Calculated properties

We ran r2SCAN+SOC on tetragonal GaLaGe (space group I41md, tetragonal) and found that its atomic volume is 23.4 Å3/atom.

We ran SevenNet-0+D3(BJ) (machine-learned potential) on rhombohedral Sn2ZnMgO6 (space group R3, rhombohedral) and found that its atomic volume is 11.6 Å3/atom.

We ran DFT-LDA on GeF2 (space group Pnma) and found that its atomic volume is 14.2 Å3/atom. In experiments on GeF2 (P212121), the volume is 16.73 Å³/atom (diffraction).

We ran DFT (PBE) on TiSiC2 (space group Cm) (+0.8% biaxial strain in the (001) plane) and found that its atomic volume is 12.0 Å3/atom.

When K3MoF6 (space group Fm-3m) (at 15 GPa) is calculated with MACE-MPA-0 (machine-learned potential), the atomic volume is 15.3 Å3/atom.

We ran DFT (PBE) on ScBSe3 (space group I-4m2) (-1.5% biaxial strain in the (001) plane) and found that its atomic volume is 20.1 Å3/atom.

We ran PBE+D3 on Hg2Zn5S6Te (space group R3m) and found that its atomic volume is 22.5 Å3/atom.

We ran DFT-LDA on RuCu2Al6 (space group I4/mmm) (at 3 GPa) and found that its atomic volume is 15.3 Å3/atom.

When ZrSi4C3Ge2 (space group R3m) (at 6 GPa) is calculated with CHGNet 0.3.0 (machine-learned potential), the atomic volume is 13.5 Å3/atom.

We ran BLYP on A15 V3Si (space group Pm-3n, cubic) and found that its atomic volume is 13.6 Å3/atom. As measured, it has a volume of 13.24 Å³/atom (diffraction).

We ran optB88-vdW on monoclinic CoPt3GeSi3 (space group Pm, monoclinic) (external pressure of 16 GPa) and found that its atomic volume is 13.9 Å3/atom.

When monoclinic TaSbO5 (space group Pm, monoclinic) is calculated with SevenNet-0 (machine-learned potential) (remark: doubtful), the atomic volume is 14.2 Å3/atom.

When Pd6GeSi2 (space group P-6) (+1% uniaxial strain along [0001]) is calculated with DFT (PBE), the atomic volume is 14.8 Å3/atom.

When Si2GeSn (space group P-4m2) is calculated with DFT (PBEsol), the atomic volume is 24.0 Å3/atom.

We ran MEAM (force field) on CuZr (space group Cm) and found that its atomic volume is 17.3 Å3/atom.

When GaB2P3 (space group Cmc21) is calculated with DFT (PBEsol), the atomic volume is 14.2 Å3/atom.

We ran rev-vdW-DF2 on trigonal PbSi3C3Sn (space group P3m1, trigonal) and found that its atomic volume is 15.3 Å3/atom.

When tetragonal Pd3Pt3CoMn (space group P-4m2, tetragonal) (under uniaxial strain of -3.6% in the [001] direction) is calculated with DFT (PBE), the atomic volume is 14.7 Å3/atom.

We ran PET-MAD-S 1.6+D3(BJ) (machine-learned potential) on zinc-blende CdS (space group F-43m, cubic) (+0.75% isotropic strain within the (111) plane) and found that its atomic volume is 25.2 Å3/atom. When unstrained CdS (F-43m) is measured, the volume is 24.81 Å³/atom (diffraction).

We ran PET-MAD-S 1.6 (machine-learned potential) on orthorhombic Ga2InP2As (space group Imm2, orthorhombic) and found that its atomic volume is 22.8 Å3/atom.

When orthorhombic Sr3P4 (space group Fdd2, orthorhombic) is calculated with DFT (PBEsol), the atomic volume is 25.2 Å3/atom. Experimentally, it has a volume of 25.90 Å³/atom (diffraction).

We ran DFT (PBE) on monoclinic Ge5HfN8 (space group Pm, monoclinic) and found that its atomic volume is 13.4 Å3/atom.

We ran DFT (PBEsol) on cubic TlF (space group F-43m, cubic) and found that its atomic volume is 26.9 Å3/atom. In experiments on TlF (Pma2), the volume is 21.63 Å³/atom (diffraction).

When Pt3NiAl4 (space group R3) is calculated with PET-OMat-S (machine-learned potential), the atomic volume is 14.3 Å3/atom.